Simulation summary

At the SevenNet-l3i5 (machine-learned potential) level, W₃Fe (space group Fm-3m) (remark: not the ground state) shows an enthalpy of formation of 0.16 eV atom⁻¹.

According to LDA, CsAcTeSe (space group R3m) (remark: doubtful: it includes the strain energy of another functional's geometry) has an enthalpy of formation of -1.60 eV atom⁻¹.

At the PET-OMAD-S (machine-learned potential) level, Cd₃MgS₂Te₂ (space group R3m) shows an enthalpy of formation of -0.60 eV atom⁻¹.

At the r²SCAN level, Sc₃ZrO (space group Pm-3m) shows an enthalpy of formation of -1.19 eV atom⁻¹.

According to SCAN, CoPt₂Si₆ (space group P-3m1) has an enthalpy of formation of -0.56 eV atom⁻¹.

According to optPBE-vdW, AuSn (space group P2₁/m) has an enthalpy of formation of -0.16 eV atom⁻¹. In the lab, AuSn (P63/mmc) shows a formation enthalpy of -30.5 kJ/mol, or -0.158 eV per atom (at 273 K, by metal solution calorimetry).

According to GAM, Au₂GeSe₂Te (space group Imm2) has an enthalpy of formation of -0.04 eV atom⁻¹.

According to SCAN, Ti₂RhPdGa₂ (space group P-6m2) has an enthalpy of formation of -0.81 eV atom⁻¹.

At the MACE-MPA-0 (machine-learned potential) level, Mg2ZnCdSe4 (space group I-4) shows an enthalpy of formation of -0.96 eV atom⁻¹.

At the LDA level, PtCo₃Si₄ (space group R3) (remark: doubtful: it includes the strain energy of another functional's geometry) shows an enthalpy of formation of -0.64 eV atom⁻¹.

According to MACE-MPA-0 (machine-learned potential), Mg₂B₃ (space group C2/m) has an enthalpy of formation of 0.53 eV atom⁻¹.

At the HSE06 level, AgBTe₂ (space group C2/m) shows an enthalpy of formation of 0.07 eV atom⁻¹.

At the r²SCAN level, Sn4Si3C (space group P3m1) shows an enthalpy of formation of 0.45 eV atom⁻¹.

At the AM05 level, Ti₄NbMo₃N₄ (space group I4mm) (remark: doubtful: it includes the strain energy of another functional's geometry) shows an enthalpy of formation of -1.10 eV atom⁻¹.

At the r2SCAN+D3(BJ)+SOC level, Cu₂SiSe₃ (space group Imm2) shows an enthalpy of formation of -0.33 eV atom⁻¹.

According to HSE06, ScCoAl₅ (space group P4/mmm) (remark: doubtful: it includes the strain energy of another functional's geometry) has an enthalpy of formation of -0.45 eV atom⁻¹.